Al1 As1 In2 Sb2 (I-4m2) by PET-MAD-S 1.6 (machine-learned potential) -> mean atomic volume 31 A^3/atom
monoclinic tungsten diphosphide by DFT (r2SCAN) -> mean atomic volume 15 A^3/atom; vs experimental value: volume = 14.60 Å³/atom (diffraction)
Ag3 Pd5 (Cmmm) by hybrid DFT (HSE06) -> mean atomic volume 16 A^3/atom
Ag1 Al1 Hg2 Se4 (I-42m) by DFT-PBEsol -> mean atomic volume 26 A^3/atom
Al1 Ba2 Ga3 Se8 (Pm) by DFT-PBEsol -> mean atomic volume 28 A^3/atom
Ge2 Nb2 Ta1 (P4/mbm) by DFT (r2SCAN) -> mean atomic volume 17 A^3/atom
V2WSi3Ge3 (C2) by DFT (r2SCAN) -> mean atomic volume 14 A^3/atom
Hf1 S3 Se1 Zr1 (C2/m) by MACE-MPA-0+D3(BJ) (machine-learned potential) -> mean atomic volume 22 A^3/atom
Cd4 S4 Se1 Zn1 (Imm2) by Stillinger-Weber (force field) -> mean atomic volume 24 A^3/atom
Ga2 Ru8 Ta1 Zr5 (P2/m) by DFT (r2SCAN) -> mean atomic volume 16 A^3/atom
Ga2 Ir1 Zr1 (Cmcm) by DFT (r2SCAN) -> mean atomic volume 17 A^3/atom
Co2 Fe1 Ni4 (Cm) by DFT (r2SCAN) -> mean atomic volume 11 A^3/atom